DFT results

Formula; Space group; Functional; Remark; Result; observed
trigonal (NH4)6Sb4(SO4)3F12; P3; PBE0; "it relaxed far from the starting structure; of the electrons alone, at long wavelengths"; "refractive index 1.53; optical birefringence 0.00850"; -
yttrium iron garnet (YIG); -; revPBE; -; total magnetic moment per atom 0.25 Bohr magnetons per atom; saturation moment per atom = 0.251 μB (garnet)
antifluorite potassium telluride; -; HSE06; -; formation energy from the elements -1.15 eV per atom; -
parawollastonite-type cadmium metasilicate; -; rVV10; -; "length of lattice vector a 7.044 Å; cell parameter along the b axis 7.364 Å; c lattice constant 15.258 Å; unit cell parameter beta 94.63 deg"; a = 6.946, b = 7.256, c = 15.07 Å (on the paper's own axes)
hexagonal terbium diboride (TbB2); P6/mmm; PBE+D3; -; "length of lattice vector a 3.271 Å; c lattice constant 3.877 Å"; a = 3.28, c = 3.86 Å (hexagonal)
TlInP2Se6; P-1; PBEsol; -; calculated energy band gap 1.34 eV; -
anglesite (PbSO4); Pnma; PBEsol; of the electrons alone, at long wavelengths; "refractive index 1.96; optical birefringence 0.0221"; refractive index = 1.88 (at 589 nm), size of the birefringence = 0.017 (anglesite, single crystal, at 589 nm, natural gem crystal)
cubic gallium arsenide; -; r²SCAN0; -; "elastic constant C33 128 GPa; elastic constant C44 66.1 GPa; elastic constant C66 66.1 GPa"; C44 = 59.9 GPa (zincblende, 300 K)